Q: What does hybrid DFT (HSE06) give for Ag₂HgBr₂I₂ [P1, triclinic]?
A: The lattice parameter a is 6.227 Å, the unit cell dimension b is 6.378 Å, the c lattice constant is 7.741 Å, the crystallographic density D_x is 5.364 g cm⁻³ and the ⟨d_NN⟩ is 2.731 Å.

Task: estimate the hybrid DFT (HSE06) result for ZrNiAuSi₂ (zirconium nickel gold silicide) [I4̄m2, tetragonal].
Answer: volume per atom 15.2 A^3/atom

Task: estimate the PET-OMat-S (machine-learned potential) result for intermetallic Cu₆InSn [P6̄m2, hexagonal] (+0.75% (0001) biaxial strain).
Answer: volume per atom 14.5 A^3/atom

Q: What does r2SCAN+rVV10 give for MnFe₂Si₃ (manganese iron silicide) [Cmmm, orthorhombic] (at the lattice parameters of MnFe₂Ge₃)?
A: The net magnetic moment μ is 1.01 μ_B/atom.

Q: What does MGGAC give for MoCo [Pm-3m] (on the lattice of TiCo)?
A: The net magnetic moment μ is 1.22 μ_B/atom.

Q: What does MACE-MPA-0 (machine-learned potential) give for Mg₂HgZn₂Te₅ (magnesium mercury zinc telluride) [R3m, rhombohedral]?
A: The Hill shear modulus is 15.11 GPa, the Hill-averaged Young's modulus is 39.91 GPa, the C11 is 61.54 GPa, the C12 is 27.80 GPa, the C13 is 21.91 GPa and the C33 is 67.97 GPa.

Q: What does DFT-PBEsol give for 2H-silver gallate (remark: without LO-TO splitting)?
A: The maximum zone-center phonon frequency (no LO-TO splitting) is 685 cm⁻¹.
Measurements on AgGaO2 (3-layer polytype, R-3m) find a highest zone-centre phonon of 674 cm⁻¹ (powder, Raman).

Task: estimate the PET-OMat-S (machine-learned potential) result for intermetallic Ag₅In₂ [Cccm, orthorhombic] (remark: without LO-TO splitting).
Answer: maximum zone-center phonon frequency (no LO-TO splitting) 149 cm⁻¹

Task: estimate the AM05 result for PbCdSn₂S₄ (lead cadmium tin sulfide) [I4/mmm, tetragonal].
Answer: ΔE_f -0.49 eV atom⁻¹

Q: What does rev-vdW-DF2 give for AgGaP2Se6 [P-31c]?
A: The theoretical smallest valence-to-conduction band gap at the same k-point is 0.387 eV.
Experiment gives AgGaP2Se6 (α, orthorhombic, Pbca) a band gap of 2.6 eV.

Task: estimate the DFT-PBEsol result for intermetallic V₅WRu₄ [P4/mmm, tetragonal].
Answer: ΔE_f -0.22 eV atom⁻¹

Q: What does DFT-PBEsol give for MnGe₃SSe₃ [Cm, monoclinic] (remark: not the ground state)?
A: The largest on-site spin moment is 4.190 μ_B.

Q: What does BEEF-vdW give for PbHg₃Te₄ (lead mercury telluride) [P4̄3m, cubic]?
A: The VRH Poisson's ratio is 0.438, the polycrystalline P-wave velocity is 2.171 km s⁻¹, the transverse acoustic velocity v_T in polycrystalline form is 0.723 km s⁻¹ and the θ_D from the mean sound velocity is 70.73 K.

Q: What does DFT-PBEsol give for RuRh4Si5 [Cmmm]?
A: The electronic density of states near the Fermi level (within about 0.2 eV) is 0.603 states/eV per atom.

Task: estimate the MACE-MPA-0 (machine-learned potential) result for intermetallic VWMoMn [P4₂/mmc, tetragonal] (ε_[001] = +1%, uniaxial).
Answer: ΔE vs. the undeformed cell 1.503 meV atom⁻¹ and longitudinal stress in uniaxial tension (+) or compression (−) 3.352 GPa

Task: estimate the MS-B86bl result for K2CaI4 [I4/mmm].
Answer: volume per atom 51.9 A^3/atom

Q: What does DFT (r2SCAN) give for intermetallic TaNb₅Mo₆ [Immm, orthorhombic]?
A: The volume per atom is 16.7 A^3/atom.

Q: What does rVV10 give for C₉H₉ClO₃ [P2₁, monoclinic] (P = 2 GPa) (remark: doubtful: two programs disagree under rVV10)?
A: The direction-averaged hole mass m_h (harmonic mean) is 2.087 m₀.

Q: What does SevenNet-l3i5 (machine-learned potential) give for intermetallic TaNi₂Mo₈ [C2/m, monoclinic]?
A: The ΔE_f is -0.03 eV atom⁻¹.

Task: estimate the BEEF-vdW result for intermetallic IrTi₄Al₅ [P4/mmm, tetragonal].
Answer: volume per atom 15.8 A^3/atom

Q: What does rev-vdW-DF2 give for Mo₂GeSe₆ [C2/m, monoclinic] (at the lattice parameters of Mo₂PtSe₆)?
A: The electronic density of states near the Fermi level (within about 0.2 eV) is 0.334 states/eV per atom.

Task: estimate the MS0 result for Ti₄C₂SnPb [P2/m, monoclinic].
Answer: ΔE_f -0.66 eV atom⁻¹

Task: estimate the DFT (LDA) result for B₃AlNAs₃ [P3m1, trigonal].
Answer: electronic density of states near the Fermi level (within about 0.2 eV) 0.282 states/eV per atom

Q: What does DFT-PBEsol give for HfPtS₄ (hafnium platinum sulfide) [I4₁md, tetragonal]?
A: The electronic density of states near the Fermi level (within about 0.4 eV) is 0.444 states/eV per atom.